Simulation summary

Sn2S3 (C2/m)
functional: rVV10
volume: 24 Å³/atom
experiment: Sn2S3 (Pnma): volume = 23.34 Å³/atom (diffraction)

Ca3SbBr2Cl (P4/mmm)
functional: PBEsol
energy of formation: -1.8 eV/atom

TiNbGa6 (P4/mmm)
functional: vdW-DF3-opt1
density of states within about 0.2 eV of the Fermi level: 0.233 states/eV per atom

MgZn3S3Se (Amm2), -3% biaxial strain in the (001) plane
functional: r²SCAN
calculated band gap: 2.5 eV

Li2Pd3Zn (P4/mmm)
functional: r²SCAN
remark: without LO-TO splitting
top optical phonon: 438 cm-1

SrPbWMoO8 (I-4)
functional: HSE06
density: 6.476 g/cm³
mean distance to the nearest neighbour: 1.911 Å
lattice constant a: 5.459 Å
lattice constant c: 12.09 Å
mean distance from the Pb site to its 8 nearest neighbours: 2.641 Å

Pb3CdSeTe3 (Amm2)
functional: LDA
remark: without LO-TO splitting
top optical phonon: 139 cm-1

zincblende AlAs, -0.5% biaxial strain in the (111) plane
functional: MACE-MPA-0 (machine-learned potential)
energy relative to the unstrained cell: 0.611 meV/atom
mean in-plane stress, positive in tension: -0.842 GPa

ScAl2F9 (P-3m1)
functional: AM05
calculated band gap: 6.7 eV

CsAlH4 (F-43m)
functional: PET-OMAD-S (machine-learned potential)
energy of formation: -0.2 eV/atom
experiment: CsAlH4 (phase not stated): formation enthalpy = -165 kJ/mol, or -0.285 eV/atom (298 K)

rock-salt CaO (Fm-3m), -1.6% uniaxial strain along [110]
functional: r²SCAN+D3(BJ)
lowest optical phonon at the zone centre (negative if imaginary): 283.9 cm⁻¹
mean electronic relative permittivity: 3.534
long-wavelength refractive index (mean over directions): 1.880
experiment: unstrained CaO (Fm-3m): electronic permittivity = 3.28 (square of refractive index, labelled sodium D line); unstrained CaO (cubic, Fm-3m): refractive index = 1.8396 (single crystal, at 589 nm, 298 K)

Sc3Ru2Cu (P4/mmm), on the lattice of Ti3Ru2Cu
functional: r²SCAN
resistivity from phonons at 300 K (in the basal plane): 7.986 μΩ cm
resistivity from phonons at 300 K (along c): 6.648 μΩ cm
electron-phonon coupling constant λ: 0.217
electrons' mean free path at 300 K: 15.23 nm

BaCu2Se2 (I41/amd)
functional: r²SCAN
lowest optical phonon at the zone centre (negative if imaginary): 25.12 cm⁻¹
mean electronic relative permittivity: 5.585
long-wavelength refractive index (mean over directions): 2.363

InAl4PAs4 (R3m), +1.5% uniaxial strain along [0001]
functional: r²SCAN
volume: 24 Å³/atom

TiNiCuSi2 (I-4m2)
functional: r²SCAN+rVV10
density of states within about 0.2 eV of the Fermi level: 0.361 states/eV per atom

Li2Ta3Nb3O16 (C2)
functional: r²SCAN
hole mass (harmonic mean over directions): 1.883 m_e
highest zone-centre vibration of the computed cell: 903.8 cm⁻¹
energy of mixing from LiTa3O8 and LiNb3O8 in the C2/c structure: 0.600 meV/atom